Simulation summary

CaF₂ (Fm3̄m, No. 225)
functional: HSE06@PBE
calculated smallest direct gap: 9.789 eV
expt.: smallest direct gap 12.1 eV (far-UV reflectance)

Sr2BiTaO6 (Amm2), +1.5% shear strain between [001] and [100]
functional: PBEsol
mean distance to the nearest neighbour: 2.084 Å
shortest distance from Bi to its first shell of neighbours: 2.207 Å
longest distance from Bi to its first shell of neighbours: 2.366 Å

WC-type HfS
functional: PBE
energy of formation: -1.51 eV/atom

KSrCO₃F (P6̄m2, No. 187), +1.5% uniaxial strain along [0001]
functional: GW (G0W0@PBE)
calculated smallest direct gap: 6.756 eV
expt.: unstrained KSrCO3F (P-6m2): optical gap 6.36 eV (single crystal, UV transmission cut-off wavelength)

ordered Cd₀.₂₅Zn₀.₇₅Se (P4̄3m, No. 215)
functional: Stillinger-Weber (force field)
shear modulus (Hill average): 30.60 GPa
Young's modulus (Hill average): 79.69 GPa
elastic constant C11: 100.5 GPa
elastic constant C12: 50.39 GPa
elastic constant C44: 34.99 GPa

Ti₂TaW₃ (P3m1, No. 156), +1.6% biaxial strain in the (0001) plane, other dimensions held
functional: PBEsol
density of states within about 0.2 eV of the Fermi level: 1.101 states/eV per atom
energy relative to the unstrained cell: 11.81 meV/atom
mean in-plane stress, positive in tension: 7.640 GPa

CaVSi₂O₇ (Cmcm, No. 63)
functional: PBE+U
energy of formation: -3.10 eV/atom

Al₃As₂Sb (I4̄m2, No. 119)
functional: MACE-MPA-0 (machine-learned potential)
volume: 25.3 Å³/atom

Sn₂Si₄C₅Ge (Pm, No. 6), -1.2% uniaxial strain along [100]
functional: LDA
calculated band gap: 0.00 eV

Ta2NbVO10 (Pmm2)
functional: LDA
remark: doubtful: it includes the strain energy of another functional's geometry
energy of formation: -2.93 eV/atom

VSn₃S₇Se (P3m1, No. 156)
functional: LDA
remark: doubtful: it includes the strain energy of another functional's geometry
energy of formation: -0.52 eV/atom

B1 InN, started as rocksalt
functional: PET-OMAD-S (machine-learned potential)
energy relative to the zinc blende structure: 154.4 meV/atom

Sc2GaAl3N6 (Cm)
functional: MACE-MPA-0+D3(BJ) (machine-learned potential)
volume: 11.7 Å³/atom

ordered Sc₀.₂₅In₀.₂₅Al₀.₅N (P2/m, No. 10), +2% biaxial strain in the (001) plane
functional: HSE06
calculated band gap: 2.95 eV

GaAsP₂S₆ (P2₁, No. 4)
functional: LDA
mean electron mass: 0.96 m_e

YAu₂ (I4/mmm, No. 139)
functional: PBE
density: 12.59 g/cm³
mean distance to the nearest neighbour: 3.005 Å
lattice constant a: 3.749 Å
lattice constant c: 9.062 Å
mean distance from the Au site to its 10 nearest neighbours: 3.047 Å
expt.: a = 3.691, c = 8.959 Å (MoSi2 type)

rutile SnO₂ (P4₂/mnm, No. 136)
functional: optB86b-vdW
remark: doubtful: it includes the strain energy of another functional's geometry
energy of formation: -1.86 eV/atom
expt.: formation enthalpy -138.8 kcal/mol (rutile)

Si (Pm3̄m, No. 221)
functional: PW91
density of states within about 0.2 eV of the Fermi level: 0.432 states/eV per atom
mean Fermi velocity: 13.22 10⁵ m/s

NiAs-type MoN, at 10 GPa
functional: PW91
density of states within about 0.2 eV of the Fermi level: 0.475 states/eV per atom
mean Fermi velocity: 6.844 10⁵ m/s

FePtNi (P3m1, No. 156), -1% biaxial strain in the (0001) plane
functional: r²SCAN
net moment: 1.32 μB/atom

ordered Mg₀.₅Hg₀.₅Se (P3m1, No. 156)
functional: LDA
volume: 26.8 Å³/atom

LiCa2Ni7 (P-4m2)
functional: PBE
net moment: 0.23 μB/atom

Au₂Ag₃Pd₃In₂ (Pm, No. 6), Pm order with 29% unlike pairs
functional: PBEsol
density: 12.34 g/cm³
mean distance to the nearest neighbour: 2.768 Å
lattice constant a: 5.076 Å
lattice constant b: 2.998 Å
lattice constant c: 11.31 Å
β of the conventional cell: 98.10 °

CuAu-ordered Ga2SbAs (P-4m2), +0.75% biaxial strain in the (100) plane
functional: B3LYP
remark: doubtful: it includes the strain energy of another functional's geometry
energy relative to the unstrained cell: -0.546 meV/atom